Simulation summary

| Formula | Symmetry | Case | experimental value | Functional | Remark | Theoretical VBM–CBM gap [eV] |
|---|---|---|---|---|---|---|
| Li2BeO2 | I-42d | - | - | HSE | - | 7.5 |
| GdMoO4Cl | C2/m | - | - | r²SCAN | - | 3.1 |
| FrCsTe | P-62m | - | - | r2SCAN+rVV10 | - | 1.8 |
| TlAsO3 | R-3 | no spin | - | r²SCAN | - | 3.2 |
| KAuTe | P63/mmc | - | - | PBE+D3 | - | 0.0 |
| TlTaSe3 | C2221 | - | - | r2SCAN+rVV10 | - | 0.0 |
| LiAlSi3O8 | P-4 | - | - | HSE | - | 7.4 |
| NbI4Cl | I4 | - | - | HSE | - | 1.6 |
| calcium dioxide (CaO2) | C2/c | - | - | an optimally tuned hybrid | - | 7.1 |
| zirconium disulphide (ZrS2) | P63mc | - | ZrS2 (P-3m1): band gap 1.68 eV (n-type) | HSE | - | 1.8 |
| Li9Sn | I41/a | - | - | r²SCAN | - | 0.0 |
| Pb3ZrTi2O9 | Pmm2 | - | - | HSE | - | 3.4 |
| Na6Pt3H10 | Fmmm | start: r²SCAN | - | GW (G₀W₀@r2SCAN) | - | 1.7 |
| CsNaRe2O8 | P-3m1 | - | - | r²SCAN | - | 4.9 |
| KY2NbO6 | Pnnm | - | - | r²SCAN | - | 4.1 |
| HfGe2O6 | P-31m | - | - | HSE | - | 5.8 |
| TlBiF6 | R-3 | - | - | HSE | - | 3.9 |
| Rb2AgYCl6 | Fm-3m | - | - | HSE | - | 5.2 |
| iridium(VI) fluoride (IrF6) | R-3 | - | - | HSE | - | 3.1 |
| Ho2Pd3Sb2 | Pn-3m | - | - | r²SCAN | 4f levels left out | 0.0 |
| loellingite iron diarsenide | - | - | band gap 0.22 eV | HSE | - | 1.3 |
| KYBe2F8 | I-4m2 | - | - | HSE | - | 10.1 |
| HgCdB4O8 | P-4 | - | - | HSE | - | 4.1 |
| Na2CaO2 | Cc | - | - | DD-r2SCANH | - | 5.6 |